Computed values

BaSrTe2 in R-3m by r2SCAN+rVV10 → atomic volume 40.0 Å3/atom
hexagonal YbIn2 in P6_3/mmc by r2SCAN → atomic volume 26.2 Å3/atom
Han purple (BaCuSi2O6) in I4/mmm by r2SCAN → atomic volume 13.9 Å3/atom; vs measured: BaCuSi2O6 (I41/acd): volume 14.07 Å³/atom (293 K, diffraction)
tetragonal B2AsP in I-42d by r2SCAN → atomic volume 12.6 Å3/atom